Calculated properties

Formula  Space group  System  Method  Result  experiment
Sc<sub>3</sub>MnIn<sub>2</sub>  P4/mmm, tetragonal  -  PBEsol  isotropic aggregate V<sub>S</sub> 2.670 km s⁻¹; elastic-constant Debye temperature T<sub>D</sub> 329.6 K  -
WP<sub>4</sub>  C2/c, monoclinic  -  HSE06  calculated band gap 0.00 eV  -
B2 TiCo  -  (110) in-plane biaxial strain of +1%  r2SCAN  lowest zone-center optical phonon frequency (negative if imaginary) 233.2 cm⁻¹  -
Li  Im-3m  +2.4% uniaxial strain along [001], other dimensions held  PBEsol  mean density of states in a window of roughly ±0.2 eV centred on E<sub>F</sub> 0.485 states/eV per atom; avg. Fermi velocity v<sub>F</sub> 8.372 10⁵ m/s; direction-averaged Drude plasma frequency 6.665 eV; Drude ħω_p (ab-plane component) 6.673 eV; free-carrier plasma energy in the c direction 6.649 eV; (ρλ)_avg over directions 9.563 10⁻¹⁶ Ω m²  unstrained Li (Im-3m): plasma energy = 6.4 eV (by fitting optical data), plasma energy = 6.4 eV (Drude fit to optical data)
Zn<sub>2</sub>SeTe  P3m1, trigonal  -  TPSSh  calculated band gap 1.40 eV  ZnSe0.5Te0.5 (alloy, F-43m): band gap = 2.12 eV
GaBNP  P3m1, trigonal  (10-10) in-plane biaxial strain of -3%  r2SCAN  c 5.199 Å; ρ 4.637 g/cm3; average nearest-neighbor distance 1.750 Å; shortest center-to-vertex distance in the P coordination polyhedron 1.946 Å; maximum first-shell P–neighbour separation r<sub>max</sub> 1.978 Å; ε<sub>zz</sub> (z normal to the (10-10) plane) 1.191 %  -
Ni<sub>3</sub>Cu<sub>2</sub>Ge  Cmmm, orthorhombic  -  HSE06  average volume per atom 11.4 Å³/atom  -
LaTaN<sub>2</sub>Te  P4mm, tetragonal  -  PBEsol  lowest zone-center optical phonon frequency (negative if imaginary) 82.54 cm⁻¹  -
SrLaPS  R3m  -  HSE06  calculated direct gap E<sub>g</sub>,dir 1.778 eV  -
In<sub>2</sub>Te  P-3m1, trigonal  -  r2SCAN  average volume per atom 31.2 Å³/atom  -
Sc2TiNbO7  Cm  -  PBEsol+DMFT  largest paramagnetic-state d-shell local moment at long times 0.275 μ_B; maximum instantaneous local moment of a d shell 1.431 μ_B; QP mass enhancement 1.404  -
Mg<sub>2</sub>STe  R3m, rhombohedral  [1-100]–[0001] shear strain: +4.5%  HISS+SOC  calculated direct gap E<sub>g</sub>,dir 2.368 eV  -